Within LDA, PbGeCSi [P3m1] is found to have a density of states within about 0.2 eV of the Fermi energy of 0.131 states/eV per atom, an arithmetic mean of the Voigt and Reuss shear moduli of 59.93 GPa, a Hill-averaged Young's modulus of 147.7 GPa, an elastic tensor component C11 of 185.0 GPa, an elastic tensor component C12 of 56.90 GPa and an elastic tensor component C13 of 27.94 GPa.
An ultrathin sheet of indium monosulfide [C2/m, No. 12] (2L) was studied in PBE+D3(BJ), where its calculated E_gap equals 1.9 eV. In the lab, bulk InS (orthorhombic, Pnnm) shows a band gap of 2.11 eV (single crystal, 10 K, optical absorption).
The (11-20) surface of K4ZnAs2 [R-3m] (11.4 Å film) was studied in PBEsol+D3(BJ) (remark: doubtful: it includes the strain energy of another functional's geometry), where its surface energy per unit area equals 0.5 J/m^2.
Al2BN3 [Amm2] was studied in optB86b-vdW, where its calculated E_gap equals 2.5 eV.